At the DFT-PBE level, a sheet of FeSe (+0.8% biaxial strain in its plane) (remark: doubtful; without LO-TO splitting) shows an ω$_{max}$(Γ) of 321 cm⁻¹.
At the PET-OMat-S (machine-learned potential) level, InBNP (R3m) shows an isotropic shear modulus μ (Hill approximation) of 66.29 GPa, an E$_{Hill}$ of 168.4 GPa, a single-crystal elastic constant C11 of 223.0 GPa, a single-crystal elastic constant C12 of 59.89 GPa, a single-crystal elastic constant C13 of 61.22 GPa and a single-crystal elastic constant C33 of 296.1 GPa.
According to PBE+D3(BJ), InAlTe3 (Cm) (remark: without LO-TO splitting) has an ω$_{max}$(Γ) of 296 cm⁻¹.
According to DFT-r2SCAN, hexagonal close-packed ruthenium metal ((10$\bar{1}$0) in-plane biaxial strain of +2.25%) has a density of states N(E) averaged over approximately E$_{F}$ ± 0.2 eV of 0.833 states/eV per atom, an average Fermi velocity of 6.391 10⁵ m/s, a strain energy E$_{s}$ of 28.60 meV/atom and a mean in-plane stress (negative in compression) of 14.45 GPa.
According to DFT (LDA), lithium iron niobium oxide (LiFeNbO$_{4}$) (Imma) (ε = +2.4% along [100], all other strain components zero) has an average nearest-neighbor distance of 1.996 Å, a minimum first-shell distance around Li of 2.004 Å and a maximum first-shell bond length around lithium of 2.006 Å.
At the PBE+D3(BJ) level, wurtzite cadmium selenide shows a V/N of 29 Å3/atom. As measured, CdSe (P63mc) has a volume of 28.05 Å³/atom (diffraction).
According to HSE06@PBE, 8H-silicon carbide (P6$_{3}$mc) ((0001) in-plane biaxial strain of +3%) has a calculated band gap of 2.5 eV. When unstrained SiC (8H, P63mc) is measured, the band gap is 2.86 eV (indirect, exciton gap).
At the DFT-PBEsol level, molybdenum niobium nitride (MoNb$_{4}$N$_{5}$) (Immm) shows a calculated band gap of 0.0 eV.
According to MS2, intermetallic Zr$_{3}$Cu (Pm$\bar{3}$m) (under uniaxial strain of -1.5% in the [111] direction) has a V/N of 20 Å3/atom.
At the PET-MAD-S 1.6 (machine-learned potential) level, thortveitite-type indium disilicate ((001) in-plane biaxial strain of -1%) shows a strain energy E$_{s}$ of 1.629 meV/atom and a mean in-plane stress (negative in compression) of -2.184 GPa.
At the GFN1-xTB (tight binding) level, tin silicide (Sn$_{7}$Si$_{5}$) (P3m1) (ε = +2.4% along [11$\bar{2}$0], all other strain components zero) shows a strain energy E$_{s}$ of 2.563 meV/atom and a uniaxial stress σ (positive in tension) of 1.327 GPa.
At the DFT-PBE level, AlSc2N3 (I4/mmm) shows a V/N of 11 Å3/atom.
At the DFT-PBE level, zirconium cobalt germanide (ZrCo$_{6}$Ge$_{6}$) (P6/mmm) shows a net spin moment of 0.0 μ_B/atom.
At the DFT (LDA) level, PtMoSe$_{2}$Te$_{2}$ (P3m1) shows a ΔE$_{f}$ of -0.2 eV atom⁻¹.
According to LDA (VWN), GeTiO$_{3}$ (Pm$\bar{3}$m) (remark: doubtful) has an electron effective mass m* of 0.59 m0.
According to DFT-r2SCAN, Y$_{2}$GeSiO$_{7}$ (Cm) has a V/N of 14 Å3/atom.
According to LDA+U, sodium chromite (NaCrO$_{2}$) (C2/m) has a maximum spin magnetic moment on a single atom of 2.878 μ_B.
According to DFT-PBEsol, rubidium hexachlorotellurate (Rb$_{2}$TeCl$_{6}$) (Fm$\bar{3}$m) (pressure: 1 GPa) has a V/N of 28 Å3/atom. When Rb2TeCl6 (Fm-3m) at ambient pressure is measured, the volume is 29.77 Å³/atom (diffraction).
According to DFT-r2SCAN, Mn2NiMoO6 (R3) has a net spin moment of 0.2 μ_B/atom.
According to DFT-PBE, barium bismuth tantalum oxide (Ba$_{2}$BiTaO$_{6}$) (P4/mmm) (pressure: 4 GPa) has a unit cell dimension a of 4.279 Å, a lattice parameter c of 8.595 Å, a theoretical density of 8.025 g cm⁻³, an average nearest-neighbor distance of 2.251 Å, a minimum first-shell distance around O of 1.928 Å and a maximum first-shell bond length around oxygen of 2.140 Å.
At the PBE+U level, potassium nickel chromium oxide (K$_{4}$NiCr$_{2}$O$_{6}$) (C2/m) shows a unit cell dimension a of 9.200 Å, a unit-cell edge length b of 6.295 Å, a lattice parameter c of 8.112 Å and a lattice angle β of the conventional cell of 92.10 deg.
According to DFT-PBE, ScNi5 (P6/mmm) (-1.2% biaxial strain in the (10-10) plane) has a V/N of 13 Å3/atom. Experimentally, unstrained ScNi5 (P6/mmm) has a volume of 12.34 Å³/atom (diffraction).
According to DFT-PBEsol, ruthenium niobium oxide (RuNbO$_{4}$) (Cmmm) has a Fermi-level density of states of 0.690 states/eV per atom and a spin polarization near the Fermi level of -16.30 %.
At the GFN1-xTB (tight binding) level, Ti$_{2}$CN (Cmmm) shows an energy difference ΔE with respect to the Cm ordered configuration of 3.854 meV/atom.
At the PET-MAD-S 1.6 (machine-learned potential) level, anti-NiAs-type niobium mononitride (under uniaxial strain of +0.8% in the [0001] direction) shows a strain energy E$_{s}$ of 1.166 meV/atom and a uniaxial stress σ (positive in tension) of 4.515 GPa.
At the DFT (LDA) level, Ge$_{4}$S$_{3}$Se$_{5}$ (C2) ((001) in-plane biaxial strain of -2%) shows an electron effective mass m* of 0.42 m0.
At the vdW-DF-C09 level, hafnium molybdenum sulfide (HfMoS$_{4}$) (P$\bar{6}$m2) (remark: doubtful) shows a density of states N(E) averaged over approximately E$_{F}$ ± 0.2 eV of 0.139 states/eV per atom.
According to DFT-PBE, manganese aluminum (MnAl) (Pm$\bar{3}$m) (+1.5% [110]/[001] shear strain) has a density of states N(E) averaged over approximately E$_{F}$ ± 0.2 eV of 0.995 states/eV per atom, an average Fermi velocity of 2.682 10⁵ m/s, a spin polarization near the Fermi level of -83.12 %, a maximum spin magnetic moment on a single atom of 1.844 μ_B, a strain energy E$_{s}$ of 0.782 meV/atom and a shear stress of 1.338 GPa. In the lab, unstrained MnAl (τ, P4/mmm) shows an ordered moment of 1.94 μB (for Mn).
At the PET-MAD-S 1.6 (machine-learned potential) level, lead cadmium selenide (PbCdSe$_{2}$) (Pmn2$_{1}$) shows a V/N of 28 Å3/atom.
At the TPSS level, TiSiC$_{2}$ (Cm) shows a m$_{h}$* (harmonic average over directions) of 0.844 m0.
At the DFT-PBEsol level, titanium niobium silicide (TiNbSi$_{4}$) (F222) (under uniaxial strain of -1.6% in the [100] direction) shows a unit cell dimension a of 4.700 Å, a unit-cell edge length b of 8.255 Å, a lattice parameter c of 8.616 Å, a theoretical density of 5.029 g cm⁻³, an average nearest-neighbor distance of 2.533 Å and a minimum first-shell distance around Si of 2.516 Å.
At the DFT-PBEsol level, copper zinc tin sulfide (Cu$_{2}$ZnSnS$_{4}$) (Pmn2$_{1}$) shows a ΔE relative to I$\bar{4}$ of 8.19 meV/atom.